PBE run on Ir11Ni [P-6m2], at 4 GPa finished: lowest Γ-point phonon frequency excluding acoustic modes (imaginary reported as negative) = 25.03 cm^-1
r2SCAN run on AgCu5Sn2 [Pmm2], +1.6% biaxial strain in the (001) plane, other dimensions held (remark: doubtful: the k-mesh, or the interpolation on it, may be too coarse) finished: smallest first-neighbour distance of copper = 2.614 angstrom, largest Cu–ligand distance in the first coordination shell = 3.269 angstrom
RPBE run on MnBi₂S₄, 2D form finished: largest local magnetic moment (spin contribution) = 4.259 Bohr magnetons
PBE run on wurtzite InAs [P63mc] (remark: without LO-TO splitting) finished: highest Γ-point phonon frequency = 203 cm^-1 [experiment: InAs (P63mc): highest zone-centre phonon 217.2 cm⁻¹ (nanostructure, 78 K, Raman scattering)]
PET-OMat-S (machine-learned potential) run on trigonal Mg₂CdZn₃O₆ [P3m1], +2.4% biaxial strain in the (11-20) plane finished: elastic strain energy = 9.825 meV/atom, ⟨σ∥⟩ (tension positive) = 6.196 GPa
PBE run on tetragonal BaCuGaP₂ [I4̄m2], +3.38% shear strain between [100] and [001] finished: elastic strain energy = 0.725 meV/atom, shear stress = 0.480 GPa
HSE06 run on orthorhombic Ba₂SnTiO₆ [Amm2] finished: calculated Eg^dir = 4.183 eV
PBEsol run on tetragonal Ca₂HfRuO₆ [I4/m] finished: volume per atom = 12.0 Å3/atom
PET-OMAD-S (machine-learned potential) run on rhombohedral Sn₃PtS₈ [R3̄m], +0.8% biaxial strain in the (0001) plane finished: volume per atom = 22.7 Å3/atom
PBEsol run on monoclinic GeSiO₂S₂ [C2] finished: volume per atom = 18.7 Å3/atom
PET-OMat-S (machine-learned potential) run on orthorhombic AuSi₄ [Ccce], at 10 GPa finished: volume per atom = 15.2 Å3/atom
HSE06@PBE run on BiSbTe₃, 2D form, -1.5% biaxial strain in its plane (remark: doubtful) finished: E_vac − E_CBM = 3.76 eV
HSE06 run on tetragonal Pb₂HgH₆ [I4/mmm] finished: calculated energy gap = 0.00 eV
PBE run on trigonal CdHgSe₂ [P3m1], +2.4% uniaxial strain along [1-100] finished: volume per atom = 30.6 Å3/atom
SevenNet-0 (machine-learned potential) run on tetragonal YScN₂ [P4/mmm], +2% uniaxial strain along [110] finished: volume per atom = 13.4 Å3/atom
RPBE run on trigonal Mo₃ReS₄Se₄ [P3m1] finished: near-Fermi-level density of states (DOS, window half-width ≈ 0.4 eV) = 0.261 states/eV per atom
PBE run on orthorhombic NbVSi₂ [Cmmm] finished: volume per atom = 14.5 Å3/atom
PBE run on cubic Ta [Im3̄m] finished: compression modulus = 197 GPa [experiment: bulk modulus 192 GPa (bcc, Vinet fit, Ar pressure medium, high-pressure XRD)]
PBEsol run on rhombohedral CrTiSiN [R3m], +2% biaxial strain in the (0001) plane finished: calculated energy gap = 0.00 eV
PBE run on trigonal MgCo₇O₈ [P3m1], +1.5% uniaxial strain along [0001] (remark: not the ground state) finished: magnetic moment = 1.31 μ_B/atom
PBEsol run on monoclinic Nb₃WO₈ [P2/m], -1% uniaxial strain along [010] finished: a-axis lattice constant = 4.955 angstrom, lattice parameter b = 2.789 angstrom, length of lattice vector c = 9.928 angstrom, theoretical density = 7.149 g/cc, mean nearest-neighbour distance = 1.992 angstrom, smallest first-neighbour distance of oxygen = 1.959 angstrom
CHGNet 0.3.0 (machine-learned potential) run on MgS [P63mc], at 1.5 GPa finished: volume per atom = 22.4 Å3/atom [experiment: MgS (Fm-3m) at ambient pressure: volume 17.61 Å³/atom (diffraction)]
PBEsol run on Fe7CoMnNi5 [P4mm] (remark: doubtful) finished: near-Fermi-level density of states (DOS, window half-width ≈ 0.4 eV) = 1.021 states/eV per atom, spin polarisation in the vicinity of the Fermi level = -12.43 %, largest local magnetic moment (spin contribution) = 2.501 Bohr magnetons
SevenNet-0 (machine-learned potential) run on trigonal YbMg₂Bi₂ [P3̄m1], +2.4% biaxial strain in the (0001) plane finished: lowest Γ-point phonon frequency excluding acoustic modes (imaginary reported as negative) = 45.94 cm^-1
PBEsol run on trigonal MgCdZn₂O₄ [P3m1] finished: volume per atom = 12.9 Å3/atom
revPBE run on alpha-Ti [P63/mmc] finished: volume per atom = 17.7 Å3/atom [experiment: volume 17.66 Å³/atom (diffraction)]
PBEsol run on orthorhombic TaSbO₅ [Pmmm] (remark: doubtful) finished: calculated energy gap = 0.59 eV
AM05 run on tetragonal MoAg [P4/mmm] finished: near-Fermi-level density of states (DOS, window half-width ≈ 0.2 eV) = 0.680 states/eV per atom, average Fermi velocity = 5.939 10⁵ m/s
PBEsol run on orthorhombic SnSi₃Ge₄ [Pmm2], -1.5% biaxial strain in the (001) plane finished: volume per atom = 22.4 Å3/atom
PBEsol run on monoclinic Sr₄AlTaO₈ [C2/m] finished: calculated Eg^dir = 3.149 eV
PW91 run on hexagonal KLiTe₂ [P6₃/mmc] (remark: without LO-TO splitting) finished: highest Γ-point phonon frequency = 185 cm^-1
r2SCAN run on rhombohedral TiWN₂ [R3̄m] finished: volume per atom = 9.8 Å3/atom